Computed values

| compound | symmetry | experimental value | functional | result |
|---|---|---|---|---|
| Zn2GaSbO6 | R3 | - | r²SCAN | elastic constant (C11) 358 GPa; elastic constant (C12) 168 GPa; elastic constant (C13) 127 GPa; elastic constant (C33) 297 GPa; elastic constant (C44) 76.9 GPa; elastic constant (C14) 8.6 GPa |
| Mn3SiS2F6 | C2 | - | r²SCAN+U and HSE06 | elastic constant (C46) 3.5 GPa |
| zinc-blende GaN | F-43m | C11 285 GPa (4.7 K, picosecond acoustics); GaN (F-43m): C12 149 GPa (film, 515 nm, 295 K, surface Brillouin scattering), C44 157.7 GPa (film, 515 nm, 295 K, surface Brillouin scattering) | r²SCAN | elastic constant (C11) 285 GPa; elastic constant (C12) 153 GPa; elastic constant (C44) 162 GPa |
| Ge4Se9 | Pca21 | - | r²SCAN+rVV10 and r²SCAN | elastic constant (C11) 54.7 GPa; elastic constant (C12) 9.2 GPa; elastic constant (C13) 3.0 GPa; elastic constant (C22) 47.7 GPa; elastic constant (C23) 4.8 GPa; elastic constant (C33) 15.5 GPa |
| BiAl(BO3)2 | C2 | - | r²SCAN | elastic constant (C11) 137 GPa; elastic constant (C12) 34.2 GPa; elastic constant (C13) 54.2 GPa; elastic constant (C22) 23.9 GPa; elastic constant (C23) -0.6 GPa; elastic constant (C33) 89.6 GPa |
| ZnTiSiO5 | Cc | - | r²SCAN | elastic constant (C46) -1.7 GPa |
| magnesium zinc selenide MgZnSe2 | R3m | - | r²SCAN+rVV10 and r²SCAN | elastic constant (C11) 93.5 GPa; elastic constant (C12) 42.5 GPa; elastic constant (C13) 37.1 GPa; elastic constant (C33) 103 GPa; elastic constant (C44) 17.7 GPa; elastic constant (C14) -8.0 GPa |
| MgHgCd2S4 | I-42m | - | r²SCAN+rVV10 and r²SCAN | elastic constant (C11) 73.4 GPa; elastic constant (C12) 56.2 GPa; elastic constant (C13) 56.5 GPa; elastic constant (C33) 74.7 GPa; elastic constant (C44) 24.9 GPa; elastic constant (C66) 24.8 GPa |
| Rb3Nb(O2)4 | I-42m | - | r²SCAN | elastic constant (C11) 77.3 GPa; elastic constant (C12) 25.4 GPa; elastic constant (C13) 16.0 GPa; elastic constant (C33) 49.2 GPa; elastic constant (C44) 10.9 GPa; elastic constant (C66) 13.1 GPa |
| Y2VO4(PO4) | I-4m2 | - | r²SCAN | elastic constant (C11) 257 GPa; elastic constant (C12) 41.0 GPa; elastic constant (C13) 92.2 GPa; elastic constant (C33) 352 GPa; elastic constant (C44) 56.3 GPa; elastic constant (C66) 17.3 GPa |
| NH4NaPO3F·H2O | Pc | - | r²SCAN+rVV10 and r²SCAN | elastic constant (C11) 55.3 GPa; elastic constant (C12) 27.5 GPa; elastic constant (C13) 26.1 GPa; elastic constant (C22) 54.5 GPa; elastic constant (C23) 20.5 GPa; elastic constant (C33) 68.6 GPa |
| strontium yttrium cobalt oxide SrYCoO4 | I4mm | - | r²SCAN+U | elastic constant (C11) 363 GPa; elastic constant (C12) 50.9 GPa; elastic constant (C13) 93.7 GPa; elastic constant (C33) 344 GPa; elastic constant (C44) 95.0 GPa; elastic constant (C66) 83.0 GPa |
| Ag2In2TeS3 | C2 | - | r²SCAN+rVV10 and r²SCAN | elastic constant (C46) -1.1 GPa |
| YTiSi2O7 | C2 | - | r²SCAN+U and HSE06 | elastic constant (C44) 66.6 GPa; elastic constant (C55) 93.8 GPa; elastic constant (C66) 66.6 GPa; elastic constant (C15) -14.7 GPa; elastic constant (C25) 40.6 GPa; elastic constant (C35) 8.8 GPa |
| Sr2MgSbAs | Cmc21 | - | r²SCAN+rVV10 and r²SCAN | elastic constant (C44) 18.5 GPa; elastic constant (C55) 34.8 GPa; elastic constant (C66) 32.4 GPa |
| Cu2CdSiTe2S2 | C2 | - | r²SCAN | elastic constant (C11) 98.3 GPa; elastic constant (C12) 53.3 GPa; elastic constant (C13) 41.5 GPa; elastic constant (C22) 89.7 GPa; elastic constant (C23) 55.7 GPa; elastic constant (C33) 98.0 GPa |